Computed values

When the (1 1 1) surface of silicon (Si) (6.3 Å layer with hydrogen surface passivation) is calculated with PET-OMAD-S (machine-learned potential), the γ (relative to bulk and molecular H$_{2}$) is 0.113 J m⁻². We ran rev-vdW-DF2 on neutral antisite Te on the Pd sublattice in PtPdTe$_{4}$ [P2$_{1}$/c, monoclinic] (supercell size: 24 atoms) and found that its average nearest-neighbor outward relaxation at the defect site is 0.239 angstrom and its maximum displacement of a host atom from its unrelaxed position is 0.261 angstrom. When SnGeBiSb$_{3}$Te$_{8}$ [Cm, monoclinic] is calculated with HSE06@PBE (remark: doubtful: the step to a band edge, which was taken from another method's bands, may not hold here), the computed bandgap energy is 0.2 eV. We ran PET-OMat-S+D3(BJ) (machine-learned potential) on Bi$_{2}$Sb$_{2}$SeTe$_{5}$ [Pm, monoclinic] and found that its min. optical phonon freq. at Γ (imag. as negative) is 35.86 cm-1. We ran MACE-MPA-0+D3(BJ) (machine-learned potential) on Sn$_{4}$S$_{3}$O$_{5}$ [P1, triclinic] and found that its V/N is 16 Å^3/atom. When the Hf$_{2}$CO (10$\bar{1}$0) surface [R$\bar{3}$m, rhombohedral] (t$_{film}$ = 4.7 Å) is calculated with PBEsol, the computed bandgap energy is 0.0 eV. When the (11-20) surface of Ru2Ni2SiGe [P3m1] (4.1 Å film) is calculated with PBE, the workfunction is 4.8 eV. When a (110) slab of zinc sulfide (ZnS) (thickness ≈ 10 Å, Te substituted for the outermost S) is calculated with PBEsol, the ionization potential (IP) is 4.6 eV. When the Si$_{2}$CN$_{4}$ (1 0 0) surface [Aea2, orthorhombic] (t$_{film}$ = 13.8 Å) is calculated with PBE0@PBE, the electron affinity is 2.0 eV. Experiment gives SrSO3 (phase not stated) a formation enthalpy of -1177 kJ/mol (298 K). We ran vdW-DF2 on strontium sulfite (SrSO$_{3}$) [P2$_{1}$/m, monoclinic] and found that its E$_{f}$ is -2.3 eV atom⁻¹. When neutral antisite Zn on the Cd sublattice (site 1 of 3) in Cd$_{3}$Zn$_{5}$S$_{4}$Se$_{4}$ [P1, triclinic] (supercell size: 32 atoms) is calculated with PBE0@PBE, the computed max. energy gap near E$_{F}$ is 2.959 eV and the computed electronic gap between occupied and empty levels is 2.959 eV. Experiment gives CaSnO3 (Pm-3m) a = 3.945 Å (diffraction). When cubic perovskite calcium stannate [Pm$\bar{3}$m, cubic] is calculated with PBE, the cell parameter a is 4.064 angstrom. We ran PBEsol on Au substituting for Pt (site 1 of 2) in Ru5Pt3 [C2] (8.33% Au) and found that its density of states within about 0.4 eV of the Fermi energy is 1.058 states/eV per atom. When a Se-for-I substitution in K$_{2}$BrI [P4/mmm, tetragonal] (1 out of 8) is calculated with PBE, the computed max. energy gap near E$_{F}$ is 2.568 eV and the computed electronic gap between occupied and empty levels is 0.000 eV. We ran PET-OMat-S (machine-learned potential) on Hf$_{2}$GaSi [Pmn2$_{1}$, orthorhombic] and found that its V/N is 18 Å^3/atom. We ran LDA on the (0 1 0) surface of palladium disulfide (PdS$_{2}$) [Pbca, orthorhombic] (t$_{film}$ = 5.6 Å) and found that its ionization potential (IP) is 5.7 eV. When the SnGeSi (0 0 1) surface [C2/m, monoclinic] (10.6 Å layer with hydrogen surface passivation) is calculated with PBEsol, the slab thickness between the outermost non-H nuclei is 10.12 angstrom and the closest contact distance among atoms other than hydrogen is 2.343 angstrom. When the Mg$_{2}$SnSiN$_{4}$ (1 0 0) surface [I$\bar{4}$, tetragonal] (t$_{film}$ = 4.7 Å) is calculated with PBE, the ionization potential (IP) is 4.4 eV. When GaAl$_{2}$In$_{2}$Sb$_{5}$ [Cm, monoclinic] is calculated with PBE+D4, the E$_{f}$ is -0.1 eV atom⁻¹. We ran HSE06@PBE on the (10$\bar{1}$1) surface of akimotoite (magnesium metasilicate) [R$\bar{3}$, rhombohedral] (t$_{film}$ = 15.6 Å) and found that its ionization potential (IP) is 6.9 eV. When a Ge-for-Al substitution in cubic aluminum phosphide (1 out of 16) is calculated with PBEsol, the energy of substitution is 1.9 eV. When PdNiGaAs [Pmn2$_{1}$, orthorhombic] is calculated with r2SCAN, the cell parameter a is 3.480 angstrom, the unit-cell edge length b is 5.653 angstrom, the unit-cell parameter c is 6.061 angstrom, the ρ is 8.628 g/cm3, the average nearest-neighbor distance is 2.399 angstrom and the min. internuclear distance is 2.383 angstrom. We ran PBEsol on an As-for-S substitution in Cd$_{3}$SeS$_{2}$ [Imm2, orthorhombic] (1 out of 10) (remark: doubtful: it relaxed to a cell whose proportions differ from the given one's by over 8%) and found that its computed max. energy gap near E$_{F}$ is 0.564 eV and its computed electronic gap between occupied and empty levels is 0.000 eV. We ran LDA on a free-standing 2D crystal of 1T'-molybdenum ditelluride (2-layer) and found that its density of states within about 0.2 eV of the Fermi energy is 0.305 states/eV per atom.